Task: estimate the HSE result for thallium mercury platinum telluride (Tl16Hg7PtTe16) in P1.
Answer: calculated smallest valence-to-conduction band separation at the same k-point 0.65 eV

Q: What does r²SCAN give for Ti2PdAl3 in P63/mmc?
A: The bulk modulus is 132 GPa.

Task: estimate the r²SCAN result for the Hf-Pd-Cu-In compound HfPdCuIn in F-43m.
Answer: net spin moment 0.00 μ_B/atom

Task: estimate the r²SCAN+U fit to orders, Monte Carlo result for double perovskite NiMnIn2O6 (transition: Curie).
Answer: T_C (energy-mapping method) 88 K

Q: What does the study of adsorption in the RPA (on RPBE's orbitals and r²SCAN's structures) give for the (001) facet of Zr3GeO8 in I-42m (sites: 1)?
A: The E_ads^RPA(H2O) is -1.16 eV.

Task: estimate the an optimally tuned hybrid with spin-orbit coupling result for Cd3Zn2TeSe4 in Imm2.
Answer: calculated electronic band gap 1.66 eV

Task: estimate the r²SCAN+rVV10 result for CdSc2S4 in Fd-3m.
Answer: shear modulus μ 26 GPa and Young's modulus E 70 GPa

Task: estimate the GW (G0W0 from r²SCAN) result for BaZr(AsO4)2 in C2/m (start: r²SCAN).
Answer: calculated electronic band gap 6.89 eV

Task: estimate the a Pourbaix diagram (r²SCAN, with tabulated energies of ions and oxides) result for silicon dicarbodiimide (Si(CN2)2) in Pn-3m (pH: 7).
Answer: Gibbs free energy relative to the stable Pourbaix phases at 1.23 V and pH 7 2.96 eV per atom, dissolved plus gaseous atom fraction on an O- and H-free basis (pH = 7, E = 1.23 V) 100 % and PBR based on oxygen-containing solid products (pH 7, 1.23 V) 0.0

Q: What does r²SCAN give for SmScO3 in Ibca?
A: The E_f is -3.73 eV per atom.

Task: estimate the r²SCAN+rVV10 result for cesium hexafluorobismuthate (CsBiF6) in Fm-3m.
Answer: volume per atom 30.3 Å³ per atom
Experiment gives CsBiF6 (R-3) a volume of 18.78 Å³/atom (diffraction).

Q: What does r²SCAN give for interstitial O in Sr6Cu3N5 in P42mc (remark: may include the filling of a band)?
A: The O–host binding energy for a single guest atom is 2.60 eV.

Task: estimate the GGA-PBEsol result for the Mo-Zn compound MoZn3 in Pm-3m.
Answer: mass density 8.81 g/cc, formation energy with respect to competing phases -41 meV per atom and N(E_F) 0.24 per eV per atom

Task: estimate the r²SCAN result for Ti8O13 in R-3.
Answer: electronic contribution to the dielectric constant from r2SCAN 23.71

Q: What does r²SCAN give for actinium magnesium silicide (AcMg2Si2) in P4/mmm?
A: The volume per atom is 23.0 Å³ per atom.

Q: What does r²SCAN+rVV10 give for InTaO3 in R-3?
A: The volume per atom is 16.9 Å³ per atom.